{"formula": "MgMo4Al", "sg": "C2/m", "case": "neutral Mo-on-Mg antisite, 36-atom cell, from the pure elements", "xc": "PBE", "remark": "doubtful: it includes the strain energy of another functional's geometry", "ΔE_f [eV]": -1.01}
{"formula": "ordered Cd0.75Zn0.25Te0.5Se0.5", "sg": "Cmm2", "xc": "PBE", "ρ_calc [g/cm^3]": 5.419, "nearest-neighbor distance averaged over all atoms [Å]": 2.636, "a-axis length [Å]": 8.888, "unit-cell edge length b [Å]": 8.949, "unit-cell parameter c [Å]": 6.285, "mean bond length at the Te site for 4-fold coordination [Å]": 2.795}
{"formula": "WNbS2Se2", "sg": "P3m1", "case": "neutral interstitial Li (Li_i), 24-site supercell, all Δμ = 0 relative to the elemental phases", "xc": "PBE+D3(BJ)", "ΔE_f [eV]": -2.19}
{"formula": "Al3GaO6", "sg": "R3", "case": "Sn substituting for Al (site 2 of 3), 8.33% Sn", "measured": "Al3GaO6 (alloy, R-3c): band gap = 7.88 eV (film, XPS energy-loss onset)", "xc": "PBEsol0", "calculated largest energy gap near the Fermi level [eV]": 3.994, "calculated HOMO-LUMO energy gap ΔE_HL [eV]": 1.691, "total magnetic moment per cell [Bohr magnetons]": 0.988, "largest single-site spin moment (m_max) [Bohr magnetons]": 0.376}
{"formula": "rutile-type MgH2", "case": "(001)-oriented surface, 15.0 Å slab", "xc": "PET-MAD-S 1.6 (machine-learned potential)", "surface energy σ [J m-2]": 0.82}
{"formula": "ordered Zn0.5Cd0.5Al2Se4", "sg": "C2", "xc": "HSE06@PBE", "calculated band gap E_g [eV]": 3.05}
{"formula": "WSeTe", "sg": "P63mc", "case": "neutral Te on the Se site (Te_Se), 24-site supercell, all Δμ = 0 relative to the elemental phases", "xc": "rev-vdW-DF2", "ΔE_f [eV]": 0.73}
{"formula": "InLiO", "sg": "P4/mmm", "case": "(110)-oriented surface, 10.7 Å slab", "xc": "PW91", "remark": "doubtful: it includes the strain energy of another functional's geometry", "surface energy σ [J m-2]": 0.38}
{"formula": "W3MoO12", "sg": "P4", "case": "N substituting for O (site 4 of 6), 4.17% N", "xc": "PBE", "total magnetic moment per cell [Bohr magnetons]": 1, "largest single-site spin moment (m_max) [Bohr magnetons]": 0.414}
{"formula": "CsLiH4SO5", "sg": "Cm", "case": "neutral H vacancy defect (Vac_H) (site 2 of 3), supercell of 24 atoms", "xc": "PBE", "average displacement of first-nearest-neighbor atoms away from the defect site [Å]": 0.355, "largest atomic shift in the host crystal [Å]": 1.157}
{"formula": "PtPdTe2S2", "sg": "Pm", "xc": "r²SCAN+D3(BJ)", "density of states within about 0.4 eV of the Fermi energy [states/eV per atom]": 0.329}
{"formula": "molysite (FeCl3)", "sg": "R-3", "case": "sheet, 1 layer", "xc": "r²SCAN+rVV10", "remark": "not the ground state", "magnetic moment [μ_B/atom]": 1.25}